DFT results

[HSE06] 2H-InAs: calculated electronic band gap = 0.44 eV [experiment: InAs (wurtzite, P63mc): band gap = 0.44 eV (nanostructure, 300 K, polarized photocurrent spectroscopy)]
[HSE06] cubic ScN: calculated electronic band gap = 0.90 eV [experiment: band gap = 0.9 eV]
[HSE06] Pd2NbTa (Pmma), 1 + 1 superlattice: calculated electronic band gap = 0.00 eV
[TM] TiSe (P-6m2): calculated electronic band gap = 0.00 eV
[revTPSS] Cd2MgCaSrBaSb2As2 (Cm), 1 + 1 superlattice: calculated electronic band gap = 0.35 eV
[HSE06] AgFeCo8 (P2/c), 2 + 2 superlattice: calculated electronic band gap = 0.00 eV
[optB88-vdW] Cu2NaKSe2 (P-3m1): calculated electronic band gap = 0.36 eV
[HSE06+D3] Po2Bi2S, nanosheet: calculated electronic band gap = 1.07 eV
[HSE06] RbKO2 (C2/m), 2 + 2 superlattice: calculated electronic band gap = 3.81 eV
[r2SCANh] WMo3Te2S2Se4 (Pm), 2 + 2 superlattice: calculated electronic band gap = 1.05 eV
[SCAN] SnSi3 (I-42d): calculated electronic band gap = 0.73 eV
[LDA] Fe3Ge (Fm-3m): calculated electronic band gap = 0.00 eV
[M05] CaSrNa2Sb2 (P-4m2), 3 + 3 superlattice: calculated electronic band gap = 3.28 eV
[M06-SX] SrAuAs (P63/mmc): calculated electronic band gap = 0.00 eV
[MS2] AuAgRb2C4 (Pmmm), 1 + 1 superlattice: calculated electronic band gap = 2.36 eV
[HSE03] HgAsP (Pmma), 1 + 1 superlattice: calculated electronic band gap = 0.00 eV
[HSE12s] Ni4Co4N (I4/mmm), 1 + 1 superlattice: calculated electronic band gap = 0.00 eV
[LDA] Ga7MgCaSr (Pmm2), 1 + 1 superlattice: calculated electronic band gap = 0.00 eV
[HSE06] LaCuAuGaGe (P-4m2), 2 + 2 superlattice: calculated electronic band gap = 0.00 eV
[HSE06] In2AuAg (P21/c), 2 + 2 superlattice: calculated electronic band gap = 0.00 eV
[r²SCAN] ZrTiTaVN2 (Pma2), 2 + 2 superlattice: calculated electronic band gap = 0.00 eV
[r2SCAN+rVV10] Ga3Al3Pd4 (P2/m), 1 + 1 superlattice: calculated electronic band gap = 0.00 eV
[BEEF-vdW] Sc4CoZnAlGa (R3m), 1 + 1 superlattice: calculated electronic band gap = 0.00 eV
[PBEsol] RuNb5Ge2 (P-4m2): calculated electronic band gap = 0.00 eV
[HSE06] ZnSnS2, nanosheet, two layers, parallel, S over a hollow: calculated electronic band gap = 0.00 eV
[HSE06] Re2S2TeSe (P-4m2), 2 + 2 superlattice: calculated electronic band gap = 0.65 eV
[r²SCAN] Sr3Pb3N2Bi2 (P-3m1), 2 + 2 superlattice (remark: doubtful: the gap is so narrow that the bands may be crossed or inverted): calculated electronic band gap = 0.05 eV
[LDA] PbCdP2 (I-42d): calculated electronic band gap = 0.00 eV
[LC-ωPBE] full-Heusler TiFe2Si (remark: doubtful: differences from other cells or methods may come from unequal k-meshes, smearings or other settings): calculated electronic band gap = 6.68 eV [experiment: TiFe2Si (full Heusler L2_1, Fm-3m): band gap = 0.4 eV (film, 300 K, optical absorption)]
[HISS] In2S (R-3m): calculated electronic band gap = 0.00 eV
[HSE06] BaMgCoGa2 (P4/mmm): calculated electronic band gap = 0.00 eV
[WC] PbSeS (P21212), 2 + 2 superlattice: calculated electronic band gap = 0.40 eV